Simulation summary

According to r²SCAN+rVV10, Ba$_5$IrSb$_2$ [#62] has an average volume per atom of 38.1 A^3/atom.
According to r2SCAN, Pd$_5$Pt$_3$ [#166] has an average volume per atom of 15.1 A^3/atom.
According to r2SCAN, Nb$_5$Zn [#123] has an average volume per atom of 17.3 A^3/atom.
According to r2SCAN, Sc$_4$Co$_2$RuSn [#166] has an average volume per atom of 17.8 A^3/atom.
At the r²SCAN+rVV10 level, CuAu-ordered Ga$_2$SbAs [#115] shows an average volume per atom of 25.4 A^3/atom.
According to r2SCAN, Y$_5$RhGa$_2$ [#55] has an average volume per atom of 25.2 A^3/atom.
According to r2SCAN, Na$_2$Mn(NH$_2$)$_4$ [#14] has an average volume per atom of 9.3 A^3/atom.
At the r²SCAN+rVV10 level, Tl$_3$PaPu$_3$S$_8$ [#166] shows an average volume per atom of 28.6 A^3/atom.
At the r2SCAN level, Ce$_5$Tl$_3$ [#140] shows an average volume per atom of 31.3 A^3/atom.
At the r2SCAN level, Ta$_4$NbIn [#12] shows an average volume per atom of 18.6 A^3/atom.
According to r²SCAN+rVV10, C$_{10}$H$_{10}$OS [#2] has an average volume per atom of 9.8 A^3/atom. When it is measured, the volume is 10.63 Å³/atom (293 K, diffraction).
According to r²SCAN+rVV10, La$_2$SbN [#62] has an average volume per atom of 27.4 A^3/atom.
According to r2SCAN, Pd$_6$Zn$_2$Bi [#12] has an average volume per atom of 16.1 A^3/atom.
At the r2SCAN level, Tl2CaP4O12 [I-4] shows an average volume per atom of 14.8 A^3/atom.
At the r2SCAN level, BaPtZn$_2$ [#63] shows an average volume per atom of 23.4 A^3/atom.
At the r2SCAN level, Y$_2$NiAuGa$_4$ [#38] shows an average volume per atom of 18.0 A^3/atom.